First-principles data

crystal, symmetry, system, theory, remark, result, measured
NiV3O6F2, Amm2, -, PBE+U, -, volume 11 Å³ per atom, -
Ba2CuTlO5, P4/mmm, +1% biaxial strain in the (001) plane, DFT-PBE, doubtful, density of states within about 0.2 eV of the Fermi level 0.691 states/eV per atom, -
GeSi3O8, P321, -2% biaxial strain in the (0001) plane, HSE06@PBE, -, calculated smallest direct gap 6.544 eV, -
hcp Zn, -, -, CHGNet 0.3.0 (machine-learned potential), -, elastic constant C44 12.91 GPa; Poisson's ratio (Hill average) 0.405; longitudinal speed of sound in a polycrystal 3.343 km/s; transverse speed of sound in a polycrystal 1.338 km/s; elastic Debye temperature 181.5 K, "C44 39.6 GPa (hcp (Mg type), single crystal), Poisson's ratio 0.25 (hcp), longitudinal speed of sound 4200 m/s (typical value), transverse speed of sound 2400 m/s, Debye temperature 329 K (compiled low-temperature limit)"
fluorite-type CoSi2, -, -2% biaxial strain in the (001) plane, PET-OMat-S (machine-learned potential), -, volume 13 Å³ per atom, unstrained CoSi2 (Fm-3m): volume 12.87 Å³/atom (diffraction)
ordered WS1.5Se0.5, P-6m2, -, HSE06@PBE, -, calculated band gap 1.0 eV, -
YMnAs2, P4/nmm, -, DFT-PBE, -, density 6.558 g/cm³; mean distance to the nearest neighbour 2.651 Å; lattice constant a 3.860 Å; lattice constant c 9.982 Å; mean distance from the Mn site to its 8 nearest neighbours 2.590 Å, -
ordered TiSi0.5Ge0.5, P2/m, "+3% biaxial strain in the (001) plane, other dimensions held", DFT-PBE, -, "density of states within about 0.2 eV of the Fermi level 0.579 states/eV per atom; energy relative to the unstrained cell 24.05 meV/atom; mean in-plane stress, positive in tension 7.569 GPa", -
baddeleyite TiO2, -, -, DFT-PBEsol, without LO-TO splitting, highest zone-center phonon 778 cm⁻¹, "TiO2 (rutile, P42/mnm): highest zone-centre phonon 826 cm⁻¹ (single crystal, B2g mode)"
Ba2SrTi3O9, Amm2, -1% biaxial strain in the (001) plane, DFT-PBEsol, -, longest distance from O to its first shell of neighbours 2.107 Å; strain normal to the (001) plane 0.619 %, -
Ga2SeS, -, sheet, DFT (LDA), without LO-TO splitting, highest zone-center phonon 346 cm⁻¹, -
alpha-cristobalite SiO2, P41212, -, RPBE, -, elastic constant C44 66.47 GPa, C44 67.2 GPa (Brillouin scattering)
NbMo3S8, Pmm2, -, PBE+D3(BJ), -, volume 18 Å³ per atom, -
ordered Sn1.5Ge0.5C, I-4m2, "+2% uniaxial strain along [110], other dimensions held", DFT-PBE, -, "energy relative to the unstrained cell 3.180 meV/atom; uniaxial stress, positive in tension 2.486 GPa", -
ordered Hf0.5Zr0.5SiO4, I-4m2, -2% biaxial strain in the (110) plane, MACE-MPA-0 (machine-learned potential), -, volume 11 Å³ per atom, -
PdSn, Pnma, -, DFT-PBEsol, -, volume 19 Å³ per atom, volume 18.74 Å³/atom (diffraction)